First-principles data

crystal & space group & system & functional & remark & result & measured \\
\hline
LaYIr4 & F-43m, No. 216 & - & DFT-PBEsol & doubtful & total EPC strength λ 0.264; 300 K electron mean free path 4.596 nm & - \\
Sc4La3BiO12 & P1 & +1% biaxial strain in the (001) plane & DFT (r2SCAN) & - & E_strained − E_unstrained 1.921 meV/atom; mean in-plane stress σ_∥ (positive = tensile) 2.271 GPa & - \\
Zr4TiGa & P4/mmm, No. 123 & - & MACE-MPA-0 (machine-learned potential) & doubtful: it relaxed to a cell whose proportions differ from the given one's by over 8% & formation energy -0.15 eV atom⁻¹ & - \\
CaAuAlSi2 & I-4m2 & - & AM05 & without LO-TO splitting & maximum zone-center phonon frequency (no LO-TO splitting) 477 cm^-1 & - \\
Sr2CaPbTe4 & P2/m, No. 10 & - & hybrid DFT (HSE06) & - & isotropic aggregate V_S 2.042 km s⁻¹; θ_D from the mean sound velocity 205.0 K & - \\
FeCoS2 & P-4m2, No. 115 & - & hybrid DFT (HSE06) & doubtful: it includes the strain energy of another functional's geometry & formation energy 0.04 eV atom⁻¹ & - \\
Ta5Pb & Cmmm & - & DFT-PBEsol & - & frequency of the lowest Γ-point optical mode (negative values denote imaginary frequencies) 61.97 cm^-1 & - \\
zircon-type LuVO4 & I41/amd & - & HISS & - & theoretical band-gap energy 5.39 eV & band gap 3.87 eV (luminescence excitation spectra) \\
MgZn2O3 & I4/mmm, No. 139 & at p = 4.5 GPa & DFT-PBEsol & - & theoretical band-gap energy 1.61 eV & MgZn2O3 (alloy, P63mc): band gap 3.99 eV (film, optical transmission) \\
full-Heusler ScCo2Sn & - & (001) biaxial strain, ε = -1.5% & LDA (VWN) & - & magnetic moment 0.25 μ_B/atom & unstrained ScCo2Sn (Fm-3m): saturation moment per atom 0.255 μB (at 4.2 or 5 K) \\
BiPSe2I2 & Pm, No. 6 & - & DFT (LDA) & without LO-TO splitting & maximum zone-center phonon frequency (no LO-TO splitting) 306 cm^-1 & - \\
TiHfO4 & I41/a, No. 88 & - & HSE06+BSE & - & binding energy E_b of the lowest-energy direct exciton 0.638 eV; optical gap (lowest bright exciton) 4.612 eV; index of refraction at 589 nm (excitons included) 2.361 & TiHfO4 (orthorhombic, Pbcn): refractive index 2.08 (film, at 550 nm, as deposited, XPS Hf:Ti 0.48:0.52) \\
ScGa2AlN4 & P-4m2, No. 115 & - & optB88-vdW & - & C13 134.2 GPa; C33 236.5 GPa; C44 77.67 GPa; Hill-averaged Poisson ratio 0.313; polycrystalline P-wave velocity 7.590 km s⁻¹; isotropic aggregate V_S 3.957 km s⁻¹ & - \\
VRh2Ag & Ama2, No. 40 & - & r2SCAN+D3(BJ)-ATM+SOC & - & cell volume per atom 14.1 Å^3/atom & - \\
SrCd4 & I4/mmm, No. 139 & at the lattice parameters of SrIn4 & DFT-PBEsol & - & frequency of the lowest Γ-point optical mode (negative values denote imaginary frequencies) 26.78 cm^-1 & - \\
CaPtAu2 & P4/mmm, No. 123 & - & DFT-PBEsol & - & C13 107.8 GPa; C33 180.2 GPa; C44 67.95 GPa; directionally averaged bare plasma frequency 4.312 eV; ω_p (basal plane) 4.534 eV; Drude plasma energy ħω_p along the c axis 3.828 eV & - \\
delta-gallium selenide & P63mc, No. 186 & +1% strain applied along the [1-100] axis & r2SCAN+D3(BJ) & without LO-TO splitting & maximum zone-center phonon frequency (no LO-TO splitting) 309 cm^-1 & unstrained GaSe (ε, P-6m2): highest zone-centre phonon 308 cm⁻¹ (298 K, A1' mode, Raman) \\
CsZn4P3 & P4/mmm & +2.4% uniaxial strain along [001] & PBEsol+D3(BJ) & - & cell volume per atom 19.8 Å^3/atom & unstrained CsZn4P3 (P4/mmm): volume 21.56 Å³/atom (200 K, diffraction) \\
HfZrTiS6 & Cm, No. 8 & +2.4% strain applied along the [010] axis & r2SCAN+D3(BJ) & - & a-axis lattice constant 13.06 angstrom; length of lattice vector b 3.663 angstrom; cell parameter along the c axis 8.498 angstrom; crystallographic density D_x 4.323 g/cm^3; average nearest-neighbor distance 2.481 angstrom; shortest Zr nearest-neighbour distance 2.524 angstrom & - \\
V3Zn4 & P6/mmm, No. 191 & - & vdW-DF-cx & - & electronic density of states near the Fermi level (within about 0.2 eV) 0.641 states/eV per atom & - \\
BaMgAu & P4/nmm, No. 129 & - & DFT-PBEsol & - & bulk modulus B 25 GPa & - \\
HfPt2Se4Te2 & P-3m1 & - & rVV10 & - & frequency of the lowest Γ-point optical mode (negative values denote imaginary frequencies) 20.77 cm^-1 & - \\
Ti2InN & R3m, No. 160 & - & AM05 & - & electronic density of states near the Fermi level (within about 0.2 eV) 0.570 states/eV per atom; Fermi velocity averaged over the Fermi surface 2.647 10⁵ m/s; ΔE relative to P63/mmc 23.24 meV/atom & - \\
Li2Ba2PAs & P-6m2, No. 187 & - & PET-OMat-S+D3(BJ) (machine-learned potential) & - & frequency of the lowest Γ-point optical mode (negative values denote imaginary frequencies) 64.41 cm^-1; mean phonon thermal conductivity κ_ph at a temperature of 300 K 2.354 W/(m·K); in-plane (⊥ c) lattice thermal conductivity at 300 K 2.406 W/(m·K); c-axis lattice thermal conductivity at 300 K 2.250 W/(m·K); Tr(κ_L)/3 at 300 K with zero isotopic mass variance 2.365 W/(m·K) & - \\
CoNi3Cu8 & P-3m1, No. 164 & - & PET-OMat-S (machine-learned potential) & - & cell volume per atom 11.4 Å^3/atom & - \\
ZrTiGe2O8 & I-4 & - & hybrid DFT (HSE06) & - & theoretical band-gap energy 4.34 eV & - \\
V4Rh & I4/m & on the lattice of Ta4Rh & DFT (r2SCAN) & - & frequency of the lowest Γ-point optical mode (negative values denote imaginary frequencies) 71.36 cm^-1 & - \\
Pb2Hg2ZnS5 & I-4m2, No. 119 & - & DFT-PBEsol & - & hole conductivity effective mass (directional harmonic mean) 0.797 m₀ & - \\
HfNbTi2C4 & P2/m, No. 10 & - & PET-OMat-S (machine-learned potential) & - & cell volume per atom 11.1 Å^3/atom & - \\
Ba2Ge & Fm-3m, No. 225 & - & DFT (r2SCAN) & - & Hill-averaged Poisson ratio 0.275; polycrystalline P-wave velocity 2.852 km s⁻¹; isotropic aggregate V_S 1.588 km s⁻¹; θ_D from the mean sound velocity 150.5 K & - \\
Ti6BP2 & P-62m, No. 189 & - & MACE-MPA-0 (machine-learned potential) & - & G_H 95.03 GPa; Young's modulus E in the Hill approximation 239.2 GPa; C11 273.4 GPa; C12 117.5 GPa; C13 104.0 GPa; C33 286.9 GPa & - \\
SnGe & Cm, No. 8 & - & SCAN+rVV10 & - & electronic density of states near the Fermi level (within about 0.4 eV) 0.056 states/eV per atom & - \\